Computed values

rSCAN run on BaSr4O5 (I4/mmm) (remark: doubtful) finished: electron effective mass m* = 0.53 m0
DFT (PBEsol) run on Zn2MgGe3 (Cmmm) (remark: without LO-TO splitting) finished: highest optical phonon frequency at Γ = 222 cm^-1
DFT-LDA run on RbIBr2 (P63/mmc) finished: computed band gap = 1.73 eV
r2SCAN meta-GGA run on RbPtO6I (P312), -0.8% biaxial strain in the (11-20) plane (remark: without LO-TO splitting) finished: highest optical phonon frequency at Γ = 670 cm^-1
DFT (PBEsol) run on Ti3VC2Ge2 (P3m1) finished: cell volume per atom = 12.6 Å³ per atom
PET-OMat-S (machine-learned potential) run on Bi2SmO4Cl (P4/mmm) (remark: without LO-TO splitting) finished: highest optical phonon frequency at Γ = 511 cm^-1
DFT (PBEsol) run on Hg2Cd3S5 (R3m), under uniaxial strain of -3% in the [0001] direction finished: cell volume per atom = 24.7 Å³ per atom
SG4 run on InZr2 (I4/mmm) finished: cell volume per atom = 22.0 Å³ per atom
GLLB-SC run on Zr2PtS3Se3 (P3m1) finished: electron effective mass m* = 0.62 m0
DFT-LDA run on ZrSi2 (P21/m) finished: average DOS within approximately ±0.4 eV of the Fermi level = 0.292 states/eV per atom
r2SCAN+D3(BJ)-ATM run on CuBa2O2F (R-3m), biaxially strained by -1% in the (0001) plane finished: total (electronic + ionic) dielectric constant = 10.6
HSE06 hybrid DFT run on BeSe (P42/mnm), under uniaxial strain of +2% in the [001] direction finished: computed direct gap E_g,dir = 4.019 eV, strain energy per atom = 3.000 meV atom⁻¹, tension-positive uniaxial stress = 2.707 GPa; vs lab value: unstrained BeSe (zincblende, F-43m): smallest direct gap = 5.5 eV (direct gap at zone centre)
PET-OMat-S (machine-learned potential) run on Al2WTa (Pm) (remark: without LO-TO splitting) finished: highest optical phonon frequency at Γ = 356 cm^-1
B3PW91 run on SrAsH (R3m) finished: computed direct gap E_g,dir = 2.771 eV
HSEsol run on Au4Nb (I4/m), under uniaxial strain of -1.6% in the [001] direction finished: computed band gap = 0.00 eV
DFT (PBEsol) run on wurtzite ZnSe (P63mc), -4.5% biaxial strain in the (10-10) plane, other dimensions held (remark: without LO-TO splitting) finished: highest optical phonon frequency at Γ = 257 cm^-1; vs lab value: unstrained ZnSe (zincblende, F-43m): highest zone-centre phonon = 207 cm⁻¹ (Raman scattering)
r2SCAN meta-GGA run on TiMnCoSn (F-43m), +3% biaxial strain in the (001) plane, other dimensions held finished: average nearest-neighbour interatomic distance = 2.660 Å, shortest Mn nearest-neighbour distance = 2.660 Å, longest Mn bond length in the first coordination shell = 2.660 Å
HISS+SOC run on Co2MgB2 (I4/mmm) finished: computed band gap = 0.00 eV
DFT (PBEsol) run on In5As2P3 (R3m) finished: elastic stiffness constant C44 = 25.91 GPa, Hill-averaged Poisson ratio = 0.294, hardness (Vickers, empirical estimate) = 4.446 GPa, polycrystalline longitudinal sound velocity = 4.439 km s⁻¹, polycrystalline transverse sound velocity = 2.398 km s⁻¹, Debye temperature from elastic constants = 267.3 K
r2SCAN meta-GGA run on BeZnTe2 (Pmc21) finished: lattice thermal conductivity at 300 K, averaged over x, y and z = 16.46 W/mK, mean κ_lat of the monoisotopic crystal at T = 300 K = 17.61 W/mK
HSE06 hybrid DFT run on GaSc2Y3N6 (Cmmm) finished: ΔE_f = -1.52 eV/atom
PET-OMat-S+D3(BJ) (machine-learned potential) run on ScI3 (R-3) (remark: without LO-TO splitting) finished: highest optical phonon frequency at Γ = 253 cm^-1
PBEsol+D3(BJ) run on HgAgCsSe2 (I-4m2) finished: electron effective mass m* = 0.08 m0
r2SCAN meta-GGA run on Ni2As (P4/nmm) finished: mass per unit volume = 8.610 g cm⁻³, average nearest-neighbour interatomic distance = 2.319 Å, lattice parameter a = 3.578 Å, c = 5.795 Å, average distance from the Ni site to the atoms in its nearest-neighbour shell = 2.535 Å
HSE12 run on TaMnCrS6 (Cm) finished: magnetic moment per atom = 0.67 μB/atom
r2SCAN meta-GGA run on HfNa2F6 (P-31m) finished: ΔE_f = -3.65 eV/atom
HSE06 hybrid DFT run on AuBa2N (R-3m) finished: computed band gap = 1.21 eV
HSE06 hybrid DFT run on CuMg2Si2 (P4/mbm) finished: average DOS within approximately ±0.2 eV of the Fermi level = 0.342 states/eV per atom
PET-OMAD-S (machine-learned potential) run on In4BPSb4 (R3m) finished: Voigt–Reuss–Hill shear modulus = 20.88 GPa, Young's modulus (Voigt–Reuss–Hill average) = 54.96 GPa, elastic stiffness constant C11 = 74.12 GPa, elastic stiffness constant C12 = 32.52 GPa, elastic stiffness constant C13 = 33.63 GPa, elastic stiffness constant C33 = 106.2 GPa
SCAN+rVV10 run on PbSnSr2Si (Pm) finished: average DOS within approximately ±0.2 eV of the Fermi level = 0.373 states/eV per atom
r2SCAN meta-GGA run on Rb2TeO2F4 (I4/m) finished: total (electronic + ionic) dielectric constant = 4.9
DFT (PBEsol) run on InGa2P2As (I-4m2) finished: cell volume per atom = 22.6 Å³ per atom